Calculated properties

PET-OMat-S (machine-learned potential) predicts that MgScPt (Cmcm) (-4.5% biaxial strain in the (001) plane) has a strain energy of 41.15 meV per atom and an average of the two in-plane principal stresses (tension taken as positive) of -7.548 GPa.

DFT (PBEsol) predicts that tetragonal TaVPd2 (P4mm) has an average DOS within approximately ±0.2 eV of the Fermi level of 0.865 states/eV per atom and an average electron speed at the Fermi level of 2.930 10⁵ m/s.

Experiment gives unstrained RuB2 (Pmmn) an electron–phonon coupling constant of 0.37 (polycrystal, by McMillan's formula, McMillan formula). DFT (PBEsol) gives RuB2 (Pmmn) (+1% biaxial strain in the (010) plane) an electron-phonon coupling parameter of 0.411 and an electron mean free path λ (300 K) of 7.379 nm.

r2SCAN meta-GGA predicts that tetragonal NbNO (I41md) has a length of lattice vector a of 3.917 Å, a c-axis lattice parameter of 10.30 Å, a density of 5.168 g/cm^3 and a mean nearest-neighbour (NN) spacing of 1.938 Å.

CHGNet 0.3.0 (machine-learned potential) predicts that Mo4W5 (P-3m1) (+3% shear strain between [1-100] and [0001]) (remark: without LO-TO splitting) has an ω_max(Γ) of 159 1/cm.

MACE-MPA-0 (machine-learned potential) gives KNaAl2Si2 (P4mm) a softest optical mode frequency at q = 0 (negative if unstable) of 105.7 1/cm.

DFT-LDA predicts that monoclinic ordered In0.5Al0.5Se (C2/c) (remark: doubtful: it includes the strain energy of another functional's geometry) has a formation energy from the elements of -0.6 eV atom⁻¹.

HSE06 hybrid DFT predicts that orthorhombic Ti3Nb2Zn (Cmmm) has a calculated band gap E_g of 0.0 eV.

r2SCAN meta-GGA gives monoclinic CsHS (P21/m) (biaxial ε_∥ = -0.5%, (010) plane) a total (electronic + ionic) dielectric constant of 6.

HSE06 hybrid DFT predicts that Ge5C (Imm2) has an average DOS within approximately ±0.2 eV of the Fermi level of 0.021 states/eV per atom.

MN15 gives monoclinic BeZn3TeS3 (Cm) a calculated band gap E_g of 4.3 eV.

DFT (PBEsol) predicts that trigonal TiSi2S6 (P-31m) has a formation energy from the elements of -0.7 eV atom⁻¹.

HSE06 hybrid DFT gives tetragonal Ta4Nb3Ti (P4/mmm) (remark: doubtful: it includes the strain energy of another functional's geometry) a formation energy from the elements of 0.0 eV atom⁻¹.

mBEEF gives Hf2MoPt (P4/mmm) an average DOS within approximately ±0.4 eV of the Fermi level of 0.599 states/eV per atom.

HSE06 hybrid DFT gives tetragonal CeCuOS (P4/nmm) a formation energy from the elements of -2.4 eV atom⁻¹.

PET-MAD-S 1.6 (machine-learned potential) predicts that monoclinic CsKGe2F6 (Pm) has an average volume per atom of 20 Å3/atom.

PET-MAD-S 1.6 (machine-learned potential) gives tetragonal CuTlTe2 (I-42d) an average volume per atom of 31 Å3/atom.

PET-OMat-S+D3(BJ) (machine-learned potential) predicts that trigonal MgCd2Se3 (P3m1) has a formation energy from the elements of -0.8 eV atom⁻¹.

WC predicts that orthorhombic GaAl2P3 (C2221) has an average volume per atom of 21 Å3/atom.

DFT (PBEsol) predicts that trigonal MgPd3Pt2 (P-3m1) (remark: without LO-TO splitting) has an ω_max(Γ) of 276 1/cm.

rSCAN predicts that tetragonal CaNb2Ir2 (I4/mmm) has a formation energy from the elements of -0.6 eV atom⁻¹.

DFT (PBEsol) predicts that tetragonal Ag2SbAlTe4 (I-4) (remark: doubtful) has an average electronic part of the relative permittivity of 13.03 and a long-wavelength refractive index n_∞ averaged over polarisation directions of 3.610.

DFT (PBEsol) gives tetragonal NaAlSnSe4 (I-4) a CBM effective mass of 0.29 m₀.

SevenNet-l3i5 (machine-learned potential) predicts that Y4ZrScZn6 (C2/m) has an average volume per atom of 22 Å3/atom.

DFT-LDA predicts that tetragonal CaScRh2 (P4/mmm) (remark: doubtful) has an average DOS within approximately ±0.2 eV of the Fermi level of 0.394 states/eV per atom and an average electron speed at the Fermi level of 6.371 10⁵ m/s.

DFT (PBEsol) gives rhombohedral InGaZnO4 (R3m) (biaxial ε_∥ = -1%, (11-20) plane) an average volume per atom of 12 Å3/atom.

HSE06 hybrid DFT predicts that monoclinic Ba3Ca3SeS5 (Cm) has an average volume per atom of 28 Å3/atom.

HSE06 hybrid DFT gives L12 TiPt3 (Pm-3m) (remark: without LO-TO splitting) an ω_max(Γ) of 173 1/cm.

SevenNet-l3i5 (machine-learned potential) gives orthorhombic ordered Ge0.3Si0.7 (Imm2) (ε_[010] = +1%, uniaxial) a softest optical mode frequency at q = 0 (negative if unstable) of 74.28 1/cm.

GAM predicts that CdB2SiO6 (R-3) has an average electronic part of the relative permittivity of 3.293, a long-wavelength refractive index n_∞ averaged over polarisation directions of 1.815 and a refractive index difference n_e − n_o of -0.097.

PBEsol+D3 gives orthorhombic KLi2As (Pmmn) a calculated band gap E_g of 0.9 eV.

DFT-LDA gives hexagonal AgCu2Al (P-6m2) a calculated band gap E_g of 0.0 eV.